DFT-r2SCAN run on ScPb2NbO6 [Amm2] finished: calculated direct gap Eg,dir = 3.221 eV [measured: ScPb2NbO6 (alloy, Pm-3m): band gap 3.2 eV (optical absorption edge)]
MACE-MPA-0 (machine-learned potential) run on Mg5ZnO6 [C2/m] finished: ΔEf = -2.6 eV atom⁻¹
DFT-PBEsol run on LaPrZn6Si4 [P6/mmm], biaxial ε∥ = -1.2%, (0001) plane finished: strain perpendicular to the (0001) plane = 1.297 %
DFT-PBEsol run on MgTiGeO5 [Amm2] finished: calculated direct gap Eg,dir = 2.921 eV
AM05 run on Ti4Co7Al6 [Im-3m] finished: density of states within about 0.4 eV of the Fermi energy = 0.996 states/eV per atom, largest atomic spin magnetic moment = 0.372 Bohr magnetons
PET-OMAD-S (machine-learned potential) run on berthierite (FeSb2S4) [Pnma] finished: average volume per atom = 19 Å³ per atom [measured: volume 21.77 Å³/atom (diffraction)]
DFT-PBE run on CuCd2GaS4 [Cm] finished: average volume per atom = 23 Å³ per atom
DFT-PBEsol run on NiSb [F-43m] finished: average volume per atom = 22 Å³ per atom [measured: NiSb (P63/mmc): volume 17.22 Å³/atom (diffraction)]
PET-OMAD-S (machine-learned potential) run on bcc Bi finished: bulk modulus B0 = 58 GPa [measured: Bi (R-3m): bulk modulus 30.8 GPa (295 K, measured on polycrystal)]
PBE+D3(BJ) run on Sn4S5Se3 [P3m1] finished: hole effective mass (harmonic mean over directions) = 0.603 m_0
DFT-PBE run on MgZnO2 [P3m1] (remark: doubtful: it includes the strain energy of another functional's geometry) finished: total energy with respect to the C2/m structure = -37.25 meV per atom
DFT (LDA) run on Cd3S2Se [Cm] finished: CBM effective mass = 0.08 m_0